First-principles data

formula	symmetry	system	functional	remark	ω_max(Γ) [cm^-1]	lab value
Fe1 Rh2 Ta1	No. 123	on the lattice of TaRuRh2	PBEsol	without LO-TO splitting	220	-
BiTlF6	R-3	+2.4% biaxial strain in the (10-10) plane, other dimensions held	r²SCAN	without LO-TO splitting	507	-
Pt1 Zn2	No. 164	on the lattice of PtAu2	HSE06	without LO-TO splitting	136	-
2H beta-gallium(II) selenide	-	+1.5% uniaxial strain along [1-100], other dimensions held	rVV10	without LO-TO splitting	285	unstrained GaSe (hexagonal layered (beta), P63/mmc): highest zone-centre phonon 306.4 cm⁻¹ (single crystal, Raman scattering)
RbKLi2Se2	P4mm	+3% biaxial strain in the (110) plane, other dimensions held	LDA	without LO-TO splitting	360	-
Zn3S2Te	Imm2	-	r²SCAN	without LO-TO splitting	315	-
Cd1 Se2 Te3 Zn4	No. 160	-2% uniaxial strain along [1-100]	Stillinger-Weber (force field)	without LO-TO splitting	316	-
S1 Se2 Te1 Zr2	No. 8	-1.5% uniaxial strain along [010], other dimensions held	rVV10	without LO-TO splitting	289	-
Mg2 N1 Y1	No. 166	-	PBEsol	without LO-TO splitting	450	-
Hg1 Mg2 S4 Zn1	No. 156	at 4 GPa	r²SCAN	without LO-TO splitting	414	-
Mo1 Ta2 W1	No. 99	-	EAM (force field)	without LO-TO splitting	192	-
CNH6F	No. 160	-	rVV10	without LO-TO splitting	3049	-
C2 Hf1 Nb1	No. 123	-	PBEsol	without LO-TO splitting	629	-
MoPd4	R-3m	-	EAM (force field)	without LO-TO splitting	199	-
Hf1 O6 Pt2	No. 162	-	BLYP	without LO-TO splitting	696	-
NaCl-type gallium(III) nitride	-	+4.5% biaxial strain in the (110) plane	AM05	without LO-TO splitting	203	unstrained GaN (F-43m): highest zone-centre phonon 552 cm⁻¹
Ga1 Nb8	No. 69	-	r²SCAN	without LO-TO splitting	212	-
GaNbO4 (gallium orthoniobate)	No. 216	-	r²SCAN	without LO-TO splitting	1034	-
O4 Ti1 V2	No. 74	-	MACE-MPA-0 (machine-learned potential)	doubtful; without LO-TO splitting	633	-
Mg1 Pd3 Sc2	No. 123	at 2.5 GPa	r²SCAN	without LO-TO splitting	292	-
hexagonal yttrium(III) oxide	No. 164	+3.6% shear strain between [0001] and [11-20]	PBEsol	without LO-TO splitting	511	unstrained Y2O3 (Ia-3): highest zone-centre phonon 592 cm⁻¹ (powder, Raman)
As4 Cd1 Si2 Zn1	No. 82	+2% biaxial strain in the (100) plane, other dimensions held	r²SCAN	without LO-TO splitting	373	-
In2Ga2S5Se	C2	-4.5% uniaxial strain along [100]	PBEsol	without LO-TO splitting	358	-
B2 Co3 Sc1	No. 191	+1% uniaxial strain along [11-20]	HSE06	without LO-TO splitting	655	-